When MgAl2Zr7N11 [Cm, No. 8] is calculated with r2SCAN, from the optical spectrum, the plasma energy of the free electrons is 3.00 eV.

We ran r2SCAN, from the optical spectrum on Ca5Y3Cu8O16 [P4/mmm, No. 123] and found that its plasma energy of the free electrons is 3.86 eV.

We ran r2SCAN, from the optical spectrum on Sr7LaTa6V2O24 [R32] (wavelength: 555, thickness: 200) and found that its plasma energy of the free electrons is 2.18 eV.

When Mo4O9F3 [R3, No. 146] (wavelength: 555, thickness: 200) is calculated with r2SCAN, from the optical spectrum, the plasma energy of the free electrons is 4.01 eV.

When MgTi3N4 [Cmmm, No. 65] is calculated with r2SCAN, from the optical spectrum, the plasma energy of the free electrons is 5.10 eV.

We ran r2SCAN, from the optical spectrum on Na2Zn9Al8 [R-3m, No. 166] and found that its plasma energy of the free electrons is 4.81 eV.

We ran r2SCAN, from the optical spectrum on ScAl4 [Cmmm] and found that its plasma energy of the free electrons is 4.91 eV.

We ran r2SCAN, from the optical spectrum on ScW4C5 [P63/mmc, No. 194] and found that its plasma energy of the free electrons is 3.15 eV.

We ran r2SCAN+D4, from the optical spectrum on 1T-TiSe2 (wavelength: 700, thickness: 10) and found that its plasma energy of the free electrons is 1.56 eV. When it is measured, the plasma energy is 0.992 eV (single crystal, in the basal plane, 300 K, Drude-Lorentz fit to infrared reflectance).

We ran r2SCAN, from the optical spectrum on Mn7Co [Im-3m, No. 229] and found that its plasma energy of the free electrons is 4.26 eV.

We ran r2SCAN, from the optical spectrum on Ga7N6 [R3m, No. 160] and found that its plasma energy of the free electrons is 3.05 eV.

When MgCuSn [F-43m, No. 216] is calculated with r2SCAN, from the optical spectrum, the plasma energy of the free electrons is 7.11 eV.

We ran r2SCAN+rVV10, from the optical spectrum on Bi2Hg4TaF12 [P1] (wavelength: 633, thickness: 10) and found that its plasma energy of the free electrons is 3.62 eV.

When SnWO4 [P21/c, No. 14] is calculated with r2SCAN, from the optical spectrum, the plasma energy of the free electrons is 1.30 eV.

When KSnS2 [P63/mmc, No. 194] (wavelength: 633, thickness: 10) is calculated with r2SCAN, from the optical spectrum, the plasma energy of the free electrons is 2.86 eV.

We ran r2SCAN, from the optical spectrum on CaNd3Te4 [Cmmm] and found that its plasma energy of the free electrons is 4.35 eV.

We ran r2SCAN, from the optical spectrum on YIrO5 [C2/c, No. 15] and found that its plasma energy of the free electrons is 1.38 eV.

When MgAuGa [Pnma, No. 62] is calculated with r2SCAN, from the optical spectrum, the plasma energy of the free electrons is 5.84 eV.

We ran r2SCAN, from the optical spectrum on Zr5C4Cl2 [P-3m1] and found that its plasma energy of the free electrons is 2.66 eV.

When Li2Cu4GeSi [P4/mmm, No. 123] is calculated with r2SCAN, from the optical spectrum, the plasma energy of the free electrons is 7.49 eV.

When YScTe6 [Amm2, No. 38] is calculated with r2SCAN+rVV10, from the optical spectrum, the plasma energy of the free electrons is 5.97 eV.

When Mg4Pd3CuGeSb3 [R3m, No. 160] is calculated with r2SCAN+rVV10, from the optical spectrum, the plasma energy of the free electrons is 4.83 eV.

We ran r2SCAN+rVV10, from the optical spectrum on KTl15Bi4 [P4/mmm, No. 123] and found that its plasma energy of the free electrons is 3.40 eV.

We ran r2SCAN+rVV10, from the optical spectrum on Li17Mg5Pd7Ge7Te4 [R3m, No. 160] and found that its plasma energy of the free electrons is 3.35 eV.